- trigonal Br9Hg3Ir (space group P-3, No. 147): HSE06 calculated smallest direct band-gap energy Eg,dir 2.74 eV, calculated Eg (with SOC) 2.51 eV
- monoclinic BaLaLiO6W (space group P21, No. 4): HSE06 cell volume per atom 13.3 Å³/atom
- tetragonal CaTbTl2 (space group P4/mmm, No. 123): BEEF-vdW ρ 8.63 g/cc, DOS at EF 0.65 per eV per atom
- tetragonal Li2Se4SiZn (space group I-42m, No. 121): HSE06 calculated electronic band gap 2.87 eV
- CaNiSi (space group Pnma): PBEsol cell volume per atom 16.5 Å³/atom
- Ra2Zr6N9 (space group P21/c), (100) surface: r2SCAN WF 2.62 eV
- triclinic Ba7O9 (space group P-1, No. 2): r2SCAN cell volume per atom 19.8 Å³/atom
- rhombohedral HfLi2Mg9O24W4 (space group R3, No. 146), neutral vacancy on the O sublattice (VO): r2SCAN+U ΔM_tot per vacancy 0.00 μB
- rhombohedral Cs10Ir9LaO30 (space group R-3m, No. 166): HSE06 calculated smallest direct band-gap energy Eg,dir 1.08 eV
- ScNb2Os4Al (space group P4/mmm), (312) surface: r2SCAN E_surf 3.11 J/m2
- InAlTe2 (space group I4/mcm): HSE06 cell volume per atom 30.9 Å³/atom
- rhombohedral AsCu3MoSe3 (space group R3m, No. 160): r2SCAN heat of formation -0.33 eV per atom
- monoclinic Te10V7 (space group C2/m, No. 12), (60-1) surface plane: r2SCAN+rVV10 WF 4.94 eV
- GaAl2Se3 (space group P-31m): r2SCAN+rVV10 cell volume per atom 24.9 Å³/atom
- rhombohedral F6Te (space group R-3, No. 148), (11-23) surface plane: r2SCAN+rVV10 E_surf 0.13 J/m2
- cubic La2O7Pd2 (space group Fd-3m, No. 227), (111) surface plane: r2SCAN (remark: may be polar) E_surf 1.18 J/m2
- alpha-CoO4S: r2SCAN+U heat of formation -1.55 eV per atom [measured: formation enthalpy -888 kJ/mol (powder, 298.15 K, calorimetry)]
- tetragonal As12CdMg5Sn6 (space group I-4, No. 82): r2SCAN heat of formation -0.37 eV per atom
- orthorhombic Mo3TcV4 (space group Pmmm, No. 47), (021) surface plane: r2SCAN WF 4.20 eV
- MgTi4N5 (space group I4/m): r2SCAN ρ 5.00 g/cc, E_hull (compound itself excluded from the hull) -2 meV atom⁻¹, cohesive energy of the solid 6.25 eV per atom, DOS at EF 0.26 per eV per atom
- NaAlSiTeSe3 (space group P1): r2SCAN+rVV10 total magnetic moment per atom 0.00 μB/atom
- orthorhombic Ca2Cu2Si3SrZn (space group Cmcm, No. 63): LDA heat of formation -0.44 eV per atom
- monoclinic AlCuMg2Te4 (space group Pc, No. 7): r2SCAN+rVV10 ρ 4.48 g/cc, E_hull (compound itself excluded from the hull) 21 meV atom⁻¹, cohesive energy of the solid 3.38 eV per atom
- trigonal Au4Li5 (space group P-3m1, No. 164): LDA ρ 11.02 g/cc, E_hull (compound itself excluded from the hull) 7 meV atom⁻¹, DOS at EF 0.27 per eV per atom